{"formula": "BaPbSn2O6", "sg": "Pmm2", "xc": "PBE", "me* [m_0]": 0.22}
{"formula": "GeSSe", "sg": "No. 156", "xc": "r2SCAN+D3(BJ)", "remark": "doubtful", "direction-averaged hole mass mh (harmonic mean) [m_0]": 0.512}
{"formula": "CoRu₃Si₈", "sg": "No. 65", "xc": "PBE", "density of states N(E) averaged over approximately EF ± 0.4 eV [states/eV per atom]": 0.441}
{"formula": "Hf₄S₇Se", "sg": "No. 160", "xc": "PBE", "E_f [eV/atom]": -1.54}
{"formula": "Sn₂PbSi", "sg": "No. 156", "case": "keeping the Sn₂GeSi lattice", "xc": "r2SCAN+rVV10", "density of states N(E) averaged over approximately EF ± 0.2 eV [states/eV per atom]": 0.142}
{"formula": "zinc aluminum selenide (ZnAl₂Se₄)", "case": "isolated sheet", "xc": "HSE06@PBE", "calculated minimum direct band gap [eV]": 2.322}
{"formula": "SiGe", "sg": "Cm", "case": "-3% uniaxial strain along [100]", "xc": "LDA", "V/N [A^3/atom]": 20.6}
{"formula": "osmium sesquisilicide (Os₂Si₃)", "sg": "No. 60", "case": "biaxially strained by -1.5% in the (001) plane", "observed": "unstrained Os2Si3 (Pbcn): volume 13.74 Å³/atom (diffraction)", "xc": "PBEsol", "V/N [A^3/atom]": 13.7}
{"formula": "HfZr₂Ti₃N₆", "sg": "No. 8", "case": "biaxially strained by +1.5% in the (001) plane", "xc": "MACE-MPA-0 (machine-learned potential)", "V/N [A^3/atom]": 11.1}
{"formula": "MnZnOTe", "sg": "No. 156", "case": "biaxially strained by -2% in the (0001) plane", "xc": "PBE", "magnetic moment per atom [μ_B/atom]": 1.25}
{"formula": "Pb₃MgSnS₅", "sg": "No. 107", "case": "biaxially strained by +3% in the (100) plane", "xc": "SevenNet-l3i5 (machine-learned potential)", "V/N [A^3/atom]": 26.3}
{"formula": "Hg₄TeO₇", "sg": "No. 216", "xc": "AM05", "E_f [eV/atom]": -0.37}
{"formula": "MgZnO₂", "sg": "No. 166", "case": "-1.5% axial strain in the [0001] direction", "xc": "r2SCAN", "total (electronic + ionic) dielectric constant": 15.1}
{"formula": "In3Al2As2Sb3", "sg": "Imm2", "case": "-1% uniaxial strain along [001]", "xc": "PBE", "V/N [A^3/atom]": 31.0}
{"formula": "Sc2ZnPb", "sg": "P4/mmm", "case": "+3% uniaxial strain along [100]", "xc": "PBE", "density of states N(E) averaged over approximately EF ± 0.2 eV [states/eV per atom]": 0.674, "average Fermi velocity [10⁵ m/s]": 3.025}
{"formula": "mu-Nb₇Co₆", "xc": "PBE", "density of states N(E) averaged over approximately EF ± 0.4 eV [states/eV per atom]": 1.111}
{"formula": "InGa₅N₆", "sg": "No. 8", "xc": "rev-vdW-DF2", "remark": "doubtful: it includes the strain energy of another functional's geometry", "E_f [eV/atom]": -0.42}
{"formula": "ScInBi₂O₆", "sg": "No. 146", "xc": "PBE", "calculated minimum direct band gap [eV]": 3.193}
{"formula": "PbGe", "sg": "No. 194", "case": "at 4.5 GPa", "xc": "PBEsol", "total density of states (TDOS) at EF [states/eV per atom]": 0.536}
{"formula": "CaMn2As2", "sg": "P-3m1", "case": "-1% biaxial strain in the (0001) plane", "xc": "PBE", "perpendicular strain ε⊥ along the (0001) normal [%]": 0.585}
{"formula": "pyrochlore lutetium stannate", "xc": "r2SCAN", "remark": "doubtful: it includes the strain energy of another functional's geometry", "E_f [eV/atom]": -2.89}
{"formula": "GaAl₂B₂As₅", "sg": "No. 44", "case": "-1% axial strain in the [100] direction", "xc": "r2SCAN", "maximum first-shell bond length around arsenic [angstrom]": 2.408, "average transverse strain [%]": 0.185}
{"formula": "GeSiN₂O", "sg": "No. 9", "case": "(010) in-plane biaxial strain of +3%, no out-of-plane cell relaxation", "xc": "PBEsol", "mean nearest-neighbor separation [angstrom]": 1.715, "shortest Si nearest-neighbour distance [angstrom]": 1.642, "maximum first-shell bond length around silicon [angstrom]": 1.758}
{"formula": "MgCd2ZnS4", "sg": "Pm", "case": "-1.2% biaxial strain in the (001) plane", "xc": "HSE06@PBE", "calculated E_gap [eV]": 2.77}